Calculated properties

* MgBe$_4$S$_5$ [#4]: DFT (r2SCAN) atomic volume 15.9 Å³/atom
* Cs2LiYF6 [Fm-3m]: hybrid DFT (HSE06) atomic volume 17.5 Å³/atom
* Li$_5$TlB$_4$ [#25]: DFT (r2SCAN) atomic volume 13.1 Å³/atom
* B2 cobalt aluminide: DFT (r2SCAN) atomic volume 11.4 Å³/atom
* MgZnAl [Amm2]: DFT (r2SCAN) atomic volume 17.2 Å³/atom
* Tl$_2$Ge$_2$Se$_3$ [#166]: DFT (r2SCAN) atomic volume 26.7 Å³/atom
* Pt$_2$ZrIn [#225]: DFT (r2SCAN) atomic volume 18.1 Å³/atom
* CaCdAsH [#156]: DFT (r2SCAN) atomic volume 20.2 Å³/atom
* Cu$_4$CdIn [#216]: DFT (r2SCAN) atomic volume 14.5 Å³/atom
* Cs2KTlF6 [Fm-3m]: DFT (r2SCAN) atomic volume 20.7 Å³/atom
* BiCuSe2 [Pnma]: r²SCAN+rVV10 atomic volume 24.6 Å³/atom
* CuSe$_3$Cl [#12]: r²SCAN+rVV10 atomic volume 25.5 Å³/atom
* Na$_3$BiO$_4$ [#13]: DFT (r2SCAN) atomic volume 12.9 Å³/atom [experiment: volume = 13.08 Å³/atom (diffraction)]
* Ca$_8$Sb$_4$H$_2$O [#139]: DFT (r2SCAN) atomic volume 24.2 Å³/atom
* Ra$_3$Au [#167]: DFT (r2SCAN) atomic volume 58.9 Å³/atom
* CsNa$_2$Bi [#166]: DFT-PBE atomic volume 42.6 Å³/atom
* LaCuSb$_2$ [#129]: DFT (r2SCAN) atomic volume 25.1 Å³/atom
* MgCrHf$_2$N$_4$ [#119]: DFT (r2SCAN) atomic volume 10.8 Å³/atom
* Rb$_4$Au$_3$Br [#229]: r²SCAN+rVV10 atomic volume 33.2 Å³/atom
* Pd$_3$In [#51]: DFT (LDA) atomic volume 15.2 Å³/atom
* Mg$_2$Zn$_2$Ta$_2$O$_9$ [#147], spin-restricted: r²SCAN+rVV10 atomic volume 10.8 Å³/atom
* NiCrI$_5$ [#8]: r²SCAN+rVV10 atomic volume 31.6 Å³/atom
* GaGe$_2$Te$_3$ [#156]: r²SCAN+rVV10 atomic volume 28.7 Å³/atom
* AlCl3F6 [#148]: hybrid DFT (HSE06) atomic volume 21.6 Å³/atom
* BaCu$_2$S$_2$ [#139]: DFT (r2SCAN) atomic volume 19.1 Å³/atom [experiment: BaCu2S2 (Pnma): volume = 19.51 Å³/atom (diffraction)]
* Ca$_2$Sn$_3$Te$_5$ [#139]: r²SCAN+rVV10 atomic volume 32.0 Å³/atom
* Li10Zn4O9 [P42/nmc]: DFT (r2SCAN) atomic volume 9.4 Å³/atom
* RbW4S8 [P-1]: r²SCAN+rVV10 atomic volume 23.4 Å³/atom
* Ba$_2$In$_3$Ga$_5$ [#115]: DFT (r2SCAN) atomic volume 25.1 Å³/atom
* SrRuZnH$_6$ [#160]: DFT (r2SCAN) atomic volume 10.8 Å³/atom
* Mo$_6$C$_2$H [#162]: DFT (r2SCAN) atomic volume 12.1 Å³/atom
* KTcO$_3$ [#221]: DFT-PBEsol atomic volume 11.5 Å³/atom